DFT results

| Crystal | Symmetry | System | Theory | Remark | Result | experiment |
|---|---|---|---|---|---|---|
| SnTiS2Se2 | P-3m1 | - | B1WC | - | calculated largest eigenvalue gap in the neighborhood of the Fermi level 0.758 eV; calculated energy gap between occupied and unoccupied states 0.758 eV | - |
| Zr2Hf4C3O2 | C2 | - | HSE12s | - | calculated electronic band gap 0.00 eV | - |
| AlZr2N | C2/m | - | r2SCAN | - | bulk elastic modulus 146 GPa | - |
| AgY2Mg | P4/mmm | (110) facet, t_film = 5.2 Å | HSE06 | - | calculated electronic band gap 0.00 eV | - |
| PdPt6CaSr2B2 | P-1 | neutral missing platinum atom, supercell of 36 atoms | PBEsol | - | density of states within about 0.4 eV of the Fermi energy 0.259 states/eV per atom | - |
| SrPt4Ga2Al | R-3m | Na substituting for Sr, 1 in 4 | mBEEF | - | density of states within about 0.4 eV of the Fermi energy 0.361 states/eV per atom | - |
| Pd2CoFe | I4/mmm | neutral missing iron atom, supercell of 32 atoms | PBEsol | - | density of states within about 0.4 eV of the Fermi energy 0.925 states/eV per atom; near-E_F spin polarization -61.01 %; cell spin magnetic moment 40.78 Bohr magnetons; maximum spin magnetic moment on a single atom 3.044 Bohr magnetons | - |
| AlFeCo2 | Fm-3m | - | LDA | - | density of states within about 0.4 eV of the Fermi energy 0.675 states/eV per atom; near-E_F spin polarization -33.37 %; maximum spin magnetic moment on a single atom 2.622 Bohr magnetons | CoFe0.5Al0.5 (Pm-3m): ordered moment = 2.68 μB (film, 10 nm, for Fe, 300 K, XMCD sum rules) |
| ScPdSi | P-6m2 | (11-20) surface, 4.2 Å film | PBEsol | - | WF 4.19 eV | - |
| Sn6Co4Ca | I-42m | (001) facet, t_film = 9.3 Å | r2SCAN+rVV10 | - | surface formation energy 1.28 J/m² | - |
| Bi4Ni2RbCs3 | Amm2 | - | r2SCAN | - | mixing energy relative to Cs2NiBi2 and Rb2NiBi2 in the Cmcm structure -4.294 meV/atom | - |
| Pb4Ni3La4 | R3 | potassium substitutional on lanthanum (7-fold site), 1 of 12 replaced | HISS | - | density of states within about 0.4 eV of the Fermi energy 0.436 states/eV per atom | - |
| Rh2MoW | Pmm2 | - | HSE06 | - | density of states within about 0.4 eV of the Fermi energy 0.628 states/eV per atom | - |
| chalcopyrite ZnSnP2 | I-42d | Br substituting for P, 12.5% Br | PBEsol | - | calculated energy gap between occupied and unoccupied states 0.082 eV | - |
| Fe6AlSn | P4/mmm | neutral Fe vacancy (next to 8 Fe), 32-atom cell | PBEsol+DMFT | - | largest lasting magnetic moment of any d shell in the paramagnetic regime 2.388 Bohr magnetons; largest instantaneous d-shell magnetic moment 2.641 Bohr magnetons | - |
| VZr6Sb2 | P31m | - | r2SCAN | - | density of states within about 0.4 eV of the Fermi energy 0.815 states/eV per atom | - |
| Rb2Sb2SSe3 | P1 | iodine substitutional on selenium (site 1 of 3), 1 of 12 replaced | PET-OMat-S (machine-learned potential) | - | substitutional energy 0.19 eV | - |
| Fe2CaBaO6 | P4/mmm | strontium substitutional on calcium, 1 of 4 replaced | PBEsol | - | substitutional energy -0.16 eV | - |
| vanadium tetraphosphide | C2/m | (001) facet, t_film = 19.5 Å | r2SCAN | - | WF 5.39 eV | - |
| InAu2Y2 | P4/mbm | neutral missing gold atom, 30-atom cell, chemical potentials of the pure elements | GAM | doubtful: it includes the strain energy of another functional's geometry | E_f 1.36 eV | - |
| LiNa3K8P4 | Imm2 | - | PBEsol | - | average distance between Li and its 3 nearest neighbours 2.879 Å | - |
| CuPd2Sc3 | P4/mmm | (110) facet, t_film = 6.9 Å | r2SCAN+D3(BJ) | - | calculated electronic band gap 0.00 eV | - |
| Mn3Sc2Ge | P63/mmc | (10-10) facet, t_film = 12.7 Å | MACE-MPA-0 (machine-learned potential) | - | surface formation energy 1.54 J/m² | - |
| Zr10FeSb5 | C2 | neutral Zr vacancy (15-fold site), 32-atom cell, from the pure elements | BEEF-vdW | doubtful: it includes the strain energy of another functional's geometry | E_f 2.23 eV | - |